Task: estimate the DFT (PBEsol) result for the (110) SnSiO₄ surface (I4₁/amd, no. 141) (d_slab = 7.0 Å).
Answer: ionization energy 7.9 eV

Q: What does DFT (PBE) give for the Li-Ru-In compound LiRuIn₂ (Fm3̄m, no. 225)?
A: The mean density of states in a window of roughly ±0.4 eV centred on EF is 0.502 states/eV per atom.

Q: What does DFT-LDA give for a (010) film of TaW (about 12 Å thick ({110} on the underlying cubic axes), with Ti for the outermost Ta)?
A: The mean density of states in a window of roughly ±0.2 eV centred on EF is 1.162 states/eV per atom and the largest local magnetic moment (spin contribution) is 0.000 μB.

Q: What does DFT (PBE) give for a Se-for-As substitution (next to 2 Ga and 2 In) in In₃GaAs₃Bi (Amm2, no. 38) (site fraction 1/12)?
A: The computed HOMO-LUMO gap is 0.000 eV.

Q: What does DFT (PBEsol) give for a neutral Si vacancy (site 2 of 2) in Si6Sn3GeC2 (P3) (36-atom cell)?
A: The max. displacement of host atoms is 0.431 Å.

Task: estimate the PET-OMAD-S (machine-learned potential) result for TiSnSe₄ (titanium tin selenide) (Imma, no. 74).
Answer: V/N 24 Å³/atom

Q: What does DFT (PBEsol) give for a nanosheet of alpha-molybdenum ditelluride (3L)?
A: The ionization energy is 4.8 eV.
In the lab, MoTe2 (P63/mmc) shows an ionisation energy of 4.9 eV ((0001) face, photoemission).

Q: What does DFT-LDA give for a Se-for-S substitution (site 2 of 5) in a sheet of Hf₂Zr₃S₁₀ (hafnium zirconium sulfide) (site fraction 1/20)?
A: The electron affinity χ is 5.5 eV.

Q: What does DFT (PBEsol) give for the (001) GeSiO₄ surface (P2₁, no. 4) (d_slab = 7.0 Å)?
A: The computed band gap Eg is 2.9 eV.

Task: estimate the DFT-LDA result for the (001) surface of Ca2CuO3 (Immm) (12.0 Å film) (remark: doubtful).
Answer: mean density of states in a window of roughly ±0.2 eV centred on EF 0.107 states/eV per atom

Q: What does DFT (PBEsol) give for Sr₂HfTiO₆ (strontium hafnium titanium oxide) (P4/mmm, no. 123)?
A: The ΔEf is -3.4 eV/atom.

Task: estimate the DFT (PBEsol) result for the (110) facet of SnPtTe₄ (tin platinum telluride) (Imma, no. 74) (d_slab = 11.4 Å).
Answer: ionization energy 4.9 eV

Q: What does DFT (PBEsol) give for the (112̄0) facet of InGaS₃ (indium gallium sulfide) (R3c, no. 161) (d_slab = 12.7 Å) (remark: doubtful)?
A: The surface energy σ is 0.3 J m-2.

Task: estimate the DFT-LDA result for the (110) facet of V-Mo-Ni compound VMoNi₄ (C2/m, no. 12) (d_slab = 9.8 Å).
Answer: vacuum work function 4.7 eV

Q: What does DFT (PBEsol) give for the (100) facet of YPt₂Si₂ (yttrium platinum silicide) (P4/nmm, no. 129) (d_slab = 6.3 Å)?
A: The vacuum work function is 4.5 eV.

Q: What does TPSS give for a Ga-for-Si substitution (site 1 of 2) in Mn₃Fe₃Si₂ (manganese iron silicide) (P6̄m2, no. 187) (25% Ga doping)?
A: The mean density of states in a window of roughly ±0.4 eV centred on EF is 0.884 states/eV per atom, the spin polarization around the Fermi energy is 2.97 %, the total spin moment ms of the cell is 18.45 μB and the largest local magnetic moment (spin contribution) is 1.586 μB.

Q: What does DFT (PBEsol) give for Sb substituting for Sn in SnGe4Si (P3m1) (1 in 4)?
A: The mean density of states in a window of roughly ±0.4 eV centred on EF is 0.157 states/eV per atom.

Q: What does DFT (PBE) give for a (001) film of RbBr (about 10 Å thick)?
A: The ionization energy is 5.8 eV.

Task: estimate the HSE06@PBE result for the (110) zinc blende ZnTe surface (d_slab = 15.3 Å).
Answer: computed smallest direct gap 2.273 eV
In experiments on bulk ZnTe (F-43m), the band gap is 2.26 eV (bulk).

Task: estimate the PET-OMat-S+D3(BJ) (machine-learned potential) result for a nanosheet of BiSbSe₃ (R3m, no. 160) (2L).
Answer: cleavage energy 0.4 J m-2

Task: estimate the DFT (r2SCAN) result for the (112̄0) facet of rosiaite (lead metaantimonate) (d_slab = 10.8 Å).
Answer: computed band gap Eg 2.7 eV
As measured, PbSb2O6 (P-31m) has an optical gap of 3.54 eV (taking the edge as indirect, at an unstated temperature, by diffuse reflectance, on a powder).

Q: What does HSE06@PBE give for a (001) slab of NaCl (sodium chloride) (roughly 14 Å in thickness, outermost Na sites occupied by Li)?
A: The computed band gap Eg is 6.3 eV.

Q: What does DFT-LDA give for FeNiB2 (I-4m2)?
A: The mean density of states in a window of roughly ±0.4 eV centred on EF is 0.557 states/eV per atom, the spin polarization around the Fermi energy is -40.66 % and the largest local magnetic moment (spin contribution) is 1.075 μB.

Q: What does DFT (PBE) give for the (010) facet of TaW₃Si₈ (tantalum tungsten silicide) (Cmmm, no. 65) (d_slab = 7.9 Å)?
A: The mean density of states in a window of roughly ±0.2 eV centred on EF is 0.599 states/eV per atom.

Q: What does DFT (PBE) give for the (112̄0) facet of BaSi₂ (barium disilicide) (P6/mmm, no. 191) (d_slab = 12.3 Å) (remark: doubtful: it includes the strain energy of another functional's geometry)?
A: The surface energy σ is 0.3 J m-2.

Q: What does WC give for Li3SbS3 (R-3) (remark: doubtful: it includes the strain energy of another functional's geometry)?
A: The ΔEf is -0.9 eV/atom.

Task: estimate the DFT (PBE) result for the Ga-Al-Zn compound Ga₄Al₃Zn (Cm, no. 8).
Answer: mean Al–neighbor distance (7 nearest neighbors) 2.717 Å and mean Zn–neighbor distance (7 nearest neighbors) 2.671 Å

Q: What does DFT (PBEsol) give for a sheet of Ga4Te2SeS (remark: doubtful)?
A: The ionization energy is 5.6 eV.

Q: What does PET-OMat-S (machine-learned potential) give for Sn5SiGe6 (P3m1)?
A: The ΔEf is 0.1 eV/atom.

Task: estimate the r2SCAN+rVV10 result for In₃Ga₃AlBN₈ (Cm, no. 8) (remark: doubtful: it includes the strain energy of another functional's geometry).
Answer: E_mix (ref. In₃Ga₃Al₂N₈ and In₃Ga₃B₂N₈, both Cm) 41.04 meV atom⁻¹

Task: estimate the DFT (r2SCAN) result for an Au-for-Co substitution in Hf-Co-Pt compound HfCoPt₆ (P4/mmm, no. 123) (site fraction 1/4).
Answer: mean density of states in a window of roughly ±0.4 eV centred on EF 0.651 states/eV per atom, spin polarization around the Fermi energy -3.19 %, total spin moment ms of the cell 3.349 μB and largest local magnetic moment (spin contribution) 2.430 μB

Task: estimate the DFT (PBEsol) result for the (111) facet of Pt-Hg compound Pt₃Hg (Pm3̄m, no. 221) (d_slab = 4.6 Å).
Answer: mean density of states in a window of roughly ±0.2 eV centred on EF 1.297 states/eV per atom